Q: What does r2SCAN+rVV10 give for defect chalcopyrite CdAl2Se4 (I-4)?
A: The computed electronic band gap is 2.68 eV.
Measurements on CdAl2Se4 (I-4) find a band gap of 3.08 eV (13 K, optical energy gap).

Q: What does r²SCAN give for cubic CsRhBr<sub>3</sub> (Pm-3m, #221)?
A: The bulk elastic modulus is 35 GPa.